First-principles data

1. S₃Sc₂ (space group R-3, No. 148), at 2 GPa: HSE06 theoretical band gap 2.38 eV; vs experiment: S3Sc2 (Fddd): optical gap 2.53 eV (at an unstated temperature, by diffuse reflectance, on a powder)
2. Co₂FeGa (space group P4/mmm, No. 123): HISS theoretical band gap 0.00 eV; vs experiment: Co2FeGa (Fm-3m): band gap 0 eV (metallic, no gap)
3. CaMg₂Sb₂ (space group P-3m1, No. 164), +1.5% uniaxial strain along [11-20], other dimensions held: r²SCAN+rVV10 theoretical band gap 1.04 eV
4. ordered Si₀.₅Ge₀.₅ (space group P4₃22, No. 95): PBEsol+SOC theoretical band gap 0.28 eV; vs experiment: Si0.5Ge0.5 (alloy, amorphous): optical gap 1.45 eV (film, hydrogenated a-Si,Ge:H, about 50 at.% Ge, glow discharge, Tauc plot)
5. Mg4NiRh (space group Cmmm), -1% biaxial strain in the (010) plane: HSE06 theoretical band gap 0.00 eV
6. Al₂As₃In (space group Pmn2₁, No. 31): PBEsol theoretical band gap 0.79 eV
7. MgSSe₂Zn₂ (space group Cm, No. 8): r²SCAN theoretical band gap 2.44 eV
8. Cu₂S₄SnZn (space group I-4, No. 82), +1.2% biaxial strain in the (001) plane: PBEsol (remark: doubtful: the gap is so narrow that the bands may be crossed or inverted) theoretical band gap 0.05 eV
9. Ir₄Mn (space group I4/m, No. 87): HSE06 (remark: not the ground state) theoretical band gap 0.00 eV
10. CaHfO₆Sc₂ (space group R-3, No. 148): HSE06 theoretical band gap 6.26 eV
11. D022 Pt₃V, +3% biaxial strain in the (100) plane: PBEsol theoretical band gap 0.00 eV
12. CuGeTi₂ (space group P4/mmm, No. 123), +0.5% biaxial strain in the (001) plane: r²SCAN+rVV10+SOC theoretical band gap 0.00 eV
13. Ba3NF3 (space group P21/m): MS1 theoretical band gap 1.66 eV
14. PdCu4Sb (space group F-43m): BEEF-vdW theoretical band gap 0.00 eV
15. RbAcSe2 (space group P63/mmc): PBEsol theoretical band gap 2.39 eV
16. ordered Zn₀.₅Cd₀.₅S₀.₅Se₀.₅ (space group Cm, No. 8), at 1.5 GPa: GW (G₀W₀@HSE06) theoretical band gap 2.62 eV; vs experiment: Zn0.5Cd0.5S0.5Se0.5 (wurtzite, P63mc): band gap 2.43 eV (film, 300 K, optical transmission)